DFT results

Crystal, Space group, System, Theory, Remark, me* [m0], measured
cubic perovskite strontium titanate, -, under +3% shear between [001] and [110], vdW-DF-C09, -, 0.54, "SrTiO3 (Pm-3m): electron mass = 1.5 mₑ (a cyclotron mass, at a low temperature, by quantum oscillations, on electron-doped single crystals)"
tin disulfide, Fd-3m, under +2.4% shear between [001] and [110], HSE, -, 0.41, -
C10H10F6ClN2P, C2/m, -, r2SCAN+rVV10, doubtful, 3.25, -
PbSnSe2, Amm2, -, rVV10, -, 0.12, -
BaSrHfS4, Cmmm, +1% (001) biaxial strain, HSE, doubtful, 0.27, -
Cd3Be5S4Se4, P3m1, at a pressure of 16 GPa, r2SCAN+D4, -, 0.33, -
gallium diiodide, Cm, -, mTASK, -, 1.36, -
α-mercury sulfide, -, at a pressure of 1 GPa, DFT-LDA, -, 0.34, "HgS (zinc blende, F-43m) at ambient pressure: electron mass = 0.05 m_e"
C6Cl2N2S4, P2_1/c, "+2.4% equibiaxial strain in (001), other strain components zero", HSE06+D3, -, 1.88, -
C6H3Cl2NO2, P2_1/m, at a pressure of 6 GPa, r2SCAN+D3(BJ), doubtful: two programs disagree under rVV10, 1.77, -
In4P3As, R3m, -, GGA-PBEsol, doubtful: the gap is so narrow that the bands may be inverted, 0.02, -
KNaCdSnS4, I-4, -, DFT-LDA, -, 0.28, -
W2MoSe6, P-6m2, at 2 GPa, mTASK, -, 0.73, -
Co8P8Te5Se3, P1, -, r²SCAN, doubtful: the cell isn't fully relaxed, 1.31, -
cubic cesium silver bismuth bromide, -, -1.2% (001) biaxial strain, GGA-PBEsol, -, 0.28, -
C17H22B10, P-1, at a pressure of 1 GPa, DFT-LDA, -, 3.83, -
HZn2PSe5, P-1, -, mBJ, doubtful, 1.61, -
Pb3Cd2S3Te2, R3m, -1.5% uniaxial strain along [1-100], r²SCAN, -, 0.23, -
CsKPb2As2, P3m1, -, rSCAN, -, 0.49, -
strontium metatantalate, P-31m, -1.2% (10-10) biaxial strain, GLLB-SC, doubtful, 1.93, -
Mg3Cd2ZnS6, P-4m2, -, GGA-PBEsol, -, 0.20, -
SrScF5, Immm, -, GGA-PBEsol, doubtful, 3.07, -
BeZn3S4, P-43m, -, AK13, -, 0.36, -
GeClF3, Cmc2_1, at a pressure of 3 GPa, DFT-LDA, -, 0.51, -